First-principles data

We ran PBE+rVV10L on a (001)-oriented C54-titanium disilicide surface (4.3 Å thick film) and found that its calculated band gap E_g is 0.00 eV. Experimentally, bulk TiSi2 (Fddd) has a band gap of 0 eV (a metal, no gap).

When orthorhombic In₂GaP₂As in No. 44 is calculated with LDA, the atomic volume is 23.8 Å^3/atom.

When a (010)-oriented monoclinic YSc₂N₃ surface in No. 12 (14.8 Å thick film) is calculated with PBE (remark: doubtful: the gap is so narrow that the bands may be crossed or inverted), the calculated band gap E_g is 0.14 eV.

When a substitutional Bi impurity at the Sn site (Bi(Sn)) (site 1 of 2) in trigonal Sn₃N₄ (tritin tetranitride) in No. 159 (1 of 12 replaced) is calculated with PW91 (remark: doubtful), the total spin moment per cell is 0.379 Bohr magnetons and the largest local magnetic moment (spin contribution) is 0.069 Bohr magnetons.

When a (112̄0)-oriented rhombohedral NiCu₃ surface in No. 166 (6.2 Å thick film) is calculated with LDA, the calculated band gap E_g is 0.00 eV. In experiments on bulk Cu0.75Ni0.25 (alloy, Fm-3m), the band gap is 0 eV (metallic, no gap).

We ran PBE on a substitutional Pd impurity at the Ni site (Pd(Ni)) in orthorhombic NiCuZn₂ in No. 47 (doped at 1 in 8, biaxially strained by -2.4% in the (010) plane (tetragonal {001})) and found that its density of states within about 0.4 eV of the Fermi energy is 0.375 states/eV per atom.

We ran PBEsol on a substitutional S impurity at the As site (S(As)) (site 1 of 3) in monoclinic Nb₆As₅P in No. 5 (1 of 15 replaced) and found that its unit-cell parameter a is 4.818 angstrom, its lattice constant b is 11.57 angstrom, its lattice parameter c is 7.612 angstrom, its average distance from the impurity site to the 6 nearest atoms is 2.559 angstrom and its ΔV/V (per-atom volumes) is -0.612 %.

We ran HSE06@PBE on a free-standing 2D crystal of Si₂Ge₂H (H → Br in the outermost H layer) and found that its calculated min. direct gap is 1.134 eV.

We ran SevenNet-l3i5 (machine-learned potential) on rhombohedral Mg₂TiGeO₆ in No. 146 and found that its elastic Debye temperature θ_D is 659.4 K.

We ran GFN1-xTB (tight binding) on a neutral B vacancy defect (Vac(B)) (next to 4 N) in trigonal B₃N₂P in No. 156 (24 atoms per supercell) and found that its density of states within about 0.4 eV of the Fermi energy is 0.118 states/eV per atom.

When monoclinic HfZr₂O₆ in No. 5 is calculated with MS2, the calculated band gap E_g is 4.83 eV.

When hexagonal WTiC₂ in No. 187 is calculated with SevenNet-0 (machine-learned potential), the enthalpy of formation is -0.33 eV atom⁻¹.

When a film with its surfaces parallel to the (100) planes of HfO₂ (hafnium(IV) oxide) (approximately 9 Å thick) is calculated with PBE, the ionization potential (IP) is 5.03 eV.

We ran PBE on Si substituting for Al (site 2 of 2) in GaAl2N3 in P3m1 (1 in 8) (remark: doubtful: it includes the strain energy of another functional's geometry) and found that its ΔE_sub is 2.39 eV.

We ran rSCAN on a substitutional Cd impurity at the Ag site (Cd(Ag)) (site 5 of 5) in orthorhombic AuAg₁₂In₃ in No. 47 (with 8.33% cadmium) and found that its density of states within about 0.4 eV of the Fermi energy is 0.281 states/eV per atom.

We ran LDA on the neutral Zn self-interstitial (Znᵢ) in orthorhombic ordered Mg₀.₅Zn₀.₅O in No. 31 (32-site supercell, all Δμ = 0 relative to the elemental phases) (remark: doubtful: it includes the strain energy of another functional's geometry) and found that its E_form is 2.92 eV.